Formula, Space group, Case, Functional, Remark, Result, experiment
Hg3Se2Br2, C2/m, -, LAK, -, unit cell dimension a 18.369 angstrom; b lattice parameter 9.744 angstrom; c lattice constant 9.969 angstrom; lattice angle β 90.51 deg, "a = 17.529, b = 9.408, c = 9.775 Å (on the paper's own axes)"
Mn2SiO4, Pnma, -, DFT-r2SCAN, -, Mn spin moment 4.21 Bohr magnetons, "ordered moment 5 μB (orthorhombic, for Mn, 4.2 K)"
Heusler Co2MnSn, -, -, vdW-DF3-opt2, -, unit cell dimension a 5.939 angstrom, a = 5.991 Å (D0_3)
chalcopyrite CuAlSe2, -, -, r²SCAN+D4, -, unit cell dimension a 5.571 angstrom; c lattice constant 11.008 angstrom, "a = 5.602, c = 10.944 Å (chalcopyrite)"
zinc-blende GaP, F-43m, on the r2SCAN structure, mTASK, -, calculated energy band gap 2.6 eV, "band gap 2.3 eV (zincblende, 300 K)"
cubic perovskite TlMnCl3, Pm-3m, -, vdW-DF2, in its own antiferromagnetic order, magnetization M 0.0 Bohr magnetons per atom, -
Be4B, P4/nmm, -, vdW-DF2, -, C33 314 GPa; C44 172 GPa; C66 105 GPa, -
BiTeI, P3m1, structure relaxed with r2SCAN+rVV10, HISS, -, calculated smallest valence-to-conduction band separation at the same k-point 1.88 eV, BiTeI (P-3m1): band gap 0.38 eV
zircon-type HoVO4, -, -, r²SCANh, 4f levels left out, calculated energy band gap 4.2 eV, band gap 3.79 eV (optical absorption)
Ba2GaSe4, P2_1/c, -, rev-vdW-DF2, -, calculated energy band gap 0.9 eV, band gap 1.63 eV (UV/vis/NIR diffuse reflectance)
CeCoIn5, P4/mmm, -, AM05, -, ΔHf -0.3 eV per atom, -
alunite (KAl3(SO4)2(OH)6), -, -, r²SCAN+D4, -, unit cell dimension a 6.975 angstrom; c lattice constant 17.058 angstrom, "a = 6.982, c = 17.32 Å (alunite)"
SrMgSnSe4, Fdd2, -, PBE0, -, calculated energy band gap 3.5 eV, SrMgSnSe4 (orthorhombic): band gap 1.8 eV
CsCl-type LuPd, Pm-3m, -, DFT-r2SCAN, -, ΔHf -0.9 eV per atom, -
SiI4, Pa-3, -, r²SCAN+D4, -, volume per atom 43 A^3/atom, volume 42.98 Å³/atom (diffraction)
orthorhombic InVO4, -, -, HSE06+D3, -, C33 160 GPa; C44 51.7 GPa; C66 37.9 GPa, -
ZrS3, P2_1/m, -, r²SCAN+rVV10, the highest of several in any direction, zone-centre longitudinal optic mode frequency 533 cm-1, -
Ni3(BO3)2, Pnnm, -, DFT-PBE, -, ε∞ 6.38, -
BaMn2P2, I4/mmm, -, optB88-vdW, in its own antiferromagnetic order, magnetization M 0.0 Bohr magnetons per atom, -
LaNi, Cmcm, -, revTPSS, -, ΔHf -0.2 eV per atom, formation enthalpy -49.6 kJ/mol (CrB type)
rhodochrosite (MnCO3), R-3c, -, AM05, -, C33 118 GPa; C44 37.7 GPa; C66 57.3 GPa, "C33 133 GPa (Brillouin scattering), C44 44.5 GPa (Brillouin scattering), C66 66 GPa (Brillouin scattering)"
perovskite KNiF3, Pm-3m, -, r²SCAN0, -, calculated smallest valence-to-conduction band separation at the same k-point 8.30 eV, "band gap 6.2 eV (cubic perovskite, approximate value)"
hemimorphite (Zn4Si2O7(OH)2·H2O), -, -, rev-vdW-DF2, -, unit cell dimension a 8.467 angstrom; b lattice parameter 10.785 angstrom; c lattice constant 5.118 angstrom, "a = 8.37, b = 10.722, c = 5.118 Å (orthorhombic hemimorphite, single crystal, single-crystal X-ray diffraction, on the paper's own axes)"
rutile MnF2, -, -, vdW-DF2, -, ΔHf -2.7 eV per atom, formation enthalpy -190 kcal/mol (298 K)